{"formula": "MnBC", "sg": "P-6m2", "xc": "LAK", "magnetic moment [Bohr magnetons per atom]": 1.29}
{"formula": "Sn5C3Ge2", "sg": "P3m1", "xc": "PET-MAD-S 1.6 (machine-learned potential)", "remark": "without LO-TO splitting", "maximum zone-center phonon frequency (no LO-TO splitting) [1/cm]": 625}
{"formula": "nickel germanide", "sg": "Pm-3m", "xc": "DFT-LDA", "electronic density of states near the Fermi level (within about 0.2 eV) [states/eV per atom]": 0.461, "Fermi-surface average of vF [10⁵ m/s]": 6.862}
{"formula": "AlBN2", "sg": "P3m1", "case": "pressure: 4 GPa", "xc": "DFT-LDA", "volume [A^3/atom]": 7.9}
{"formula": "GeVCSn", "sg": "R3m", "xc": "DFT-LDA", "volume [A^3/atom]": 16.8}
{"formula": "Ta2Nb4CN2", "sg": "C2", "case": "+1% uniaxial deformation along [001]", "xc": "DFT (PBE)", "electronic density of states near the Fermi level (within about 0.2 eV) [states/eV per atom]": 0.335, "strain energy [meV atom⁻¹]": 1.400, "uniaxial stress σ (positive in tension) [GPa]": 3.462}
{"formula": "PdNiGe2", "sg": "Pmn21", "xc": "DFT (PBE)", "volume [A^3/atom]": 15.4}
{"formula": "Sn4PtSe10", "sg": "P-3m1", "case": "+1% uniaxial strain along [11-20]", "xc": "rev-vdW-DF2", "electronic density of states near the Fermi level (within about 0.4 eV) [states/eV per atom]": 0.170, "strain energy [meV atom⁻¹]": 0.655, "uniaxial stress σ (positive in tension) [GPa]": 0.817}
{"formula": "Hf2Ti2VN5", "sg": "I4/mmm", "case": "+1% biaxial strain in the (001) plane", "xc": "MACE-MPA-0 (machine-learned potential)", "strain energy [meV atom⁻¹]": 3.259, "mean in-plane stress σ∥ (positive = tensile) [GPa]": 4.886}
{"formula": "MnZn4", "sg": "Im-3m", "case": "-1% uniaxial strain along [001]", "xc": "DFT (PBEsol)", "remark": "not the ground state", "calculated density [g cm⁻³]": 5.837, "average distance from each atom to its closest neighbor [Å]": 2.445, "minimum first-shell coordination distance d_min of Zn [Å]": 2.445, "d_max from Zn to its first coordination shell [Å]": 2.445, "average strain perpendicular to the loading direction [%]": 0.528}
{"formula": "HfZrTiSe6", "case": "two-dimensional crystal, -0.75% equibiaxial in-plane strain", "xc": "hybrid DFT (HSE06)", "remark": "doubtful: the step to a band edge, which was taken from another method's bands, may not hold here", "E_vac − E_VBM [eV]": 5.62}
{"formula": "TaWRu3Co3", "sg": "P4mm", "case": "+0.75% biaxial strain in the (001) plane", "xc": "optB88-vdW", "volume [A^3/atom]": 13.3}
{"formula": "PbGe", "sg": "P6_3mc", "xc": "DFT (PBEsol)", "electronic density of states near the Fermi level (within about 0.2 eV) [states/eV per atom]": 0.150, "Fermi-surface average of vF [10⁵ m/s]": 4.169, "relative energy vs. the I-4m2 polymorph [meV atom⁻¹]": 35.95}
{"formula": "NaHgH3", "sg": "Pm-3m", "xc": "DFT (PBEsol)", "calculated band gap Eg [eV]": 0.00}
{"formula": "HfC", "sg": "P3m1", "observed": "HfC (cubic, Fm-3m): density 12.76 g/cm³ (theoretical density)", "xc": "DFT-LDA", "calculated density [g cm⁻³]": 10.54, "average distance from each atom to its closest neighbor [Å]": 2.128, "cell parameter a [Å]": 3.591, "c-axis length [Å]": 26.89, "mean bond length between the Hf site and its 4 nearest neighbours [Å]": 2.144}
{"formula": "W2Ge3C5", "sg": "I-4m2", "xc": "DFT-LDA", "electronic density of states near the Fermi level (within about 0.2 eV) [states/eV per atom]": 0.361}
{"formula": "BaMnSb2", "sg": "I4/mmm", "observed": "ordered moment 3.95 μB (for Mn, at 4 K, by neutron diffraction, on a single crystal)", "xc": "DFT (PBE)", "remark": "not the ground state", "electronic density of states near the Fermi level (within about 0.2 eV) [states/eV per atom]": 0.816, "spin polarisation near the Fermi level [%]": -17.12, "max. atomic spin moment ms [μ_B]": 3.761}
{"formula": "HfTaVTe6", "sg": "P3m1", "xc": "PBE+D3(BJ)", "calculated density [g cm⁻³]": 8.444, "average distance from each atom to its closest neighbor [Å]": 2.780, "cell parameter a [Å]": 3.713, "c-axis length [Å]": 19.37, "mean bond length between the Ta site and its 6 nearest neighbours [Å]": 2.797}
{"formula": "YInGaN3", "sg": "C2/m", "case": "pressure: 12 GPa", "xc": "DFT (PBE)", "hole conductivity effective mass (directional harmonic mean) [mₑ]": 0.616}
{"formula": "α-zirconium", "sg": "P6_3/mmc", "case": "under biaxial strain of +2% in the (10-10) plane", "xc": "DFT (PBE)", "min. optical phonon freq. at Γ (imag. as negative) [1/cm]": 72.14}
{"formula": "α-titanium", "observed": "volume 17.66 Å³/atom (diffraction)", "xc": "vdW-DF-cx", "volume [A^3/atom]": 16.9}
{"formula": "SrCa3Si8", "sg": "C222", "case": "-1.2% uniaxial deformation along [010]", "xc": "PET-OMat-S (machine-learned potential)", "strain energy [meV atom⁻¹]": 1.478, "uniaxial stress σ (positive in tension) [GPa]": -1.848}
{"formula": "Sr2PNbO6", "sg": "P4/mmm", "xc": "SevenNet-l3i5 (machine-learned potential)", "remark": "without LO-TO splitting", "maximum zone-center phonon frequency (no LO-TO splitting) [1/cm]": 607}
{"formula": "Hf2Zr4Ni3Pt3Ge6", "sg": "P-4m2", "case": "applied [100]–[001] shear of +0.75%", "xc": "DFT (PBE)", "remark": "doubtful: it includes the strain energy of another functional's geometry", "strain energy [meV atom⁻¹]": 0.274}